DFT results

| Formula | Symmetry | System | expt. | Functional | Remark | Result |
|---|---|---|---|---|---|---|
| (10-10) MgZrN2 surface | R-3m | 5.6 Å thick | - | PET-OMAD-S (machine-learned potential) | - | surface formation energy 3.02 J/m^2 |
| beta-Sn | I41/amd | Al substituting for Sn, 12.5% Al | - | WC | - | density of states within about 0.4 eV of the Fermi energy 0.501 states/eV per atom |
| HfWTi2O8 | Pmm2 | substitutional vanadium on the Ti site (site 1 of 2), substituted fraction x = 1/4 | - | r2SCAN meta-GGA | - | density of states within about 0.4 eV of the Fermi energy 0.202 states/eV per atom; spin polarization ratio near the Fermi energy 63.66 %; total spin magnetic moment of the cell 4.946 μ_B; highest spin moment of any atom 1.233 μ_B |
| M'-YTaO4 | P2/c | - | band gap = 5.1 eV (powder, absorption edge and luminescence excitation) | HSE06 hybrid DFT | - | computed band gap 5.60 eV |
| Bi4Se5S | Pm | - | - | PBE0 | doubtful: it includes the strain energy of another functional's geometry | Bi2Se3–Bi2S3 mixing energy (R-3m endmembers as reference) 5.071 meV atom⁻¹ |
| (101) AuTl2 surface | I4/mcm | 9.1 Å thick | - | optB88-vdW | doubtful | density of states within about 0.2 eV of the Fermi energy 0.451 states/eV per atom |
| (110) TaAs surface | I4_1md | 3.6 Å thick | - | r2SCAN meta-GGA | - | average nearest-neighbor distance 2.555 Å; geometric slab thickness excluding atomic radii 3.040 Å; minimum nearest-neighbour distance 2.538 Å |
| HgZn3Se2Te2 | Pmm2 | neutral Zn-on-Hg antisite, 32-atom cell, from the pure elements | - | MACE-MPA-0+D3(BJ) (machine-learned potential) | - | formation enthalpy -0.75 eV |